{"formula": "TaLaAs2", "sg": "R-3m", "xc": "r²SCAN", "density of states within about 0.2 eV of the Fermi energy [states/eV per atom]": 0.393, "mean Fermi velocity ⟨vF⟩ [10⁵ m/s]": 4.210, "Drude plasma energy ħω_p averaged over directions [eV]": 3.072, "in-plane Drude plasma frequency [eV]": 3.269, "c-axis unscreened plasma energy [eV]": 2.636, "direction-averaged resistivity scaling figure of merit (ρ0λ) [10⁻¹⁶ Ω m²]": 23.94}
{"formula": "TaNO", "sg": "C2/m", "xc": "r2SCAN+D3(BJ)", "remark": "without LO-TO splitting", "top zone-centre optical mode [cm^-1]": 974, "expt.": "TaNO (P21/c): highest zone-centre phonon = 835 cm⁻¹ (powder, Raman at ambient conditions)"}
{"formula": "Ga2Se3", "sg": "I41md", "case": "under biaxial strain of +1.2% in the (001) plane", "xc": "HSE", "computed minimum vertical band gap [eV]": 2.746, "expt.": "unstrained Ga2Se3 (α, sphalerite, F-43m): smallest direct gap = 2.1 eV"}
{"formula": "In3Co2", "sg": "P-3m1", "xc": "SCAN", "remark": "doubtful: it includes the strain energy of another functional's geometry", "heat of formation [eV per atom]": 0.1}
{"formula": "LuO2", "sg": "C2/m", "xc": "HSE", "computed bandgap [eV]": 5.9}
{"formula": "TiPtPd2", "sg": "Cmcm", "xc": "SevenNet-0 (machine-learned potential)", "heat of formation [eV per atom]": -0.8}
{"formula": "GaInNa2S4", "sg": "I-42m", "xc": "GGA-PBEsol", "volume [Å³ per atom]": 25}
{"formula": "PtHfSi", "sg": "F-43m", "case": "uniaxially strained by -1% along [001]", "xc": "HSE", "computed minimum vertical band gap [eV]": 2.707}
{"formula": "ZnPtSr2", "sg": "P4/mmm", "xc": "PET-OMAD-S (machine-learned potential)", "Debye characteristic temperature from elastic data [K]": 202.9}
{"formula": "TiMo2CN2", "sg": "P3m1", "xc": "r²SCAN", "net spin moment [μB/atom]": 0.1}
{"formula": "GaS", "sg": "Pnnm", "case": "uniaxially strained by +2% along [100]", "xc": "PBEsol+D3(BJ)", "computed bandgap [eV]": 1.6, "expt.": "unstrained GaS (P63/mmc): band gap = 2.5 eV"}
{"formula": "Ga3Al2As4Sb", "sg": "R3m", "xc": "PET-OMAD-S (machine-learned potential)", "bulk modulus [GPa]": 60}
{"formula": "IrNi", "sg": "Pm-3m", "case": "on the lattice of IrAl", "xc": "HSE12", "computed bandgap [eV]": 0.0}
{"formula": "Mn2As", "sg": "P4/nmm", "case": "on the lattice of Mn2Sb", "xc": "HSE", "net spin moment [μB/atom]": 3.0}
{"formula": "AlInN2", "sg": "R3m", "case": "under biaxial strain of +0.8% in the (10-10) plane", "xc": "HSE", "computed bandgap [eV]": 1.8, "expt.": "Al0.5In0.5N (alloy, wurtzite, P63mc): optical gap = 2.56 eV (film, sputtered on sapphire, degenerate n-type 10^20-10^21 cm-3, Burstein-Moss shifted)"}
{"formula": "Sr2CAs2BrI", "sg": "Cm", "xc": "GW (G₀W₀@r2SCAN)", "computed minimum vertical band gap [eV]": 2.612}
{"formula": "Zr2HfY", "sg": "Cmmm", "xc": "GGA-PBEsol", "volume [Å³ per atom]": 24}
{"formula": "AlGa2IrSc3Ge2", "sg": "Amm2", "xc": "PET-OMAD-S (machine-learned potential)", "heat of formation [eV per atom]": -0.9}
{"formula": "RuLuCsH6", "sg": "F-43m", "xc": "r²SCAN", "conduction-band effective mass [m_e]": 1.37}
{"formula": "Zn3S2Se", "sg": "R3m", "case": "+4.5% biaxial strain in the (0001) plane, other dimensions held", "xc": "DFT-LDA", "E(ε) − E(0) [meV atom⁻¹]": 41.82, "mean in-plane stress σ∥ (positive = tensile) [GPa]": 6.711}
{"formula": "Zn4Se3Te", "sg": "Pmm2", "xc": "PBE0-1/3", "computed bandgap [eV]": 3.3}
{"formula": "Sn2ZnCdSbP3", "sg": "P1", "case": "under 8 GPa pressure", "xc": "HSE", "computed bandgap [eV]": 1.3}
{"formula": "Al2Ga4BAs7", "sg": "R3m", "xc": "GGA-PBEsol", "volume [Å³ per atom]": 21}
{"formula": "Y2PdCuAl4", "sg": "Amm2", "xc": "r²SCAN", "heat of formation [eV per atom]": -0.7}
{"formula": "hexagonal ZrO", "sg": "P-62m", "case": "+1.8% shear, axes [0001] and [1-100]", "xc": "GGA-PBEsol", "remark": "without LO-TO splitting", "top zone-centre optical mode [cm^-1]": 536}
{"formula": "BaSrTe2", "sg": "P4/mmm", "case": "at 3 GPa", "xc": "B3PW91", "computed bandgap [eV]": 2.6}
{"formula": "SnVAsO6", "sg": "P312", "xc": "HSE", "remark": "not the ground state; without LO-TO splitting", "top zone-centre optical mode [cm^-1]": 752}
{"formula": "MoNiCu2", "sg": "P4mm", "xc": "HSE", "bulk modulus [GPa]": 182}
{"formula": "VCrB2", "sg": "Amm2", "case": "at 5 GPa", "xc": "HSE12s", "density of states within about 0.2 eV of the Fermi energy [states/eV per atom]": 0.317, "mean Fermi velocity ⟨vF⟩ [10⁵ m/s]": 5.153}
{"formula": "Nb5TaLi2O16", "sg": "P1", "xc": "GGA-PBEsol", "lowest zone-center optical phonon frequency (negative if imaginary) [cm^-1]": 67.75, "average ε∞": 5.653, "direction-averaged n(0)": 2.378}
{"formula": "CuAg", "sg": "P4/mmm", "xc": "N12", "volume [Å³ per atom]": 14}
{"formula": "CoPdO2 delafossite", "case": "+2.4% shear, axes [11-20] and [0001]", "xc": "GGA-PBEsol", "computed bandgap [eV]": 0.0, "expt.": "unstrained CoPdO2 (delafossite, R-3m): band gap = 0 eV (metallic, no gap)"}